DFT (PBEsol) predicts that Ag2In3 in No. 164 has a volume per atom of 22.3 Å³/atom. DFT (PBE) gives NbIr3 in No. 221 a volume per atom of 15.1 Å³/atom. In the lab, NbIr3 (Pm-3m) shows a volume of 14.72 Å³/atom (diffraction). DFT (PBEsol) predicts that CrTaO4 in Cmmm has a volume per atom of 10.7 Å³/atom. DFT (PBEsol) predicts that AlInN2 in No. 115 has a volume per atom of 12.8 Å³/atom.